Task: estimate the revPBE result for GaN2Sc [#123] (ε_[110] = +0.8%, uniaxial).
Answer: theoretical band gap 0.00 eV

When unstrained MoS4W (alloy, P63/mmc) is measured, the band gap is 1.4 eV (photoluminescence at ambient conditions).
Task: estimate the HSE06@PBE result for MoS4W [#187] (+3% equibiaxial strain in (0001)).
Answer: theoretical band gap 0.97 eV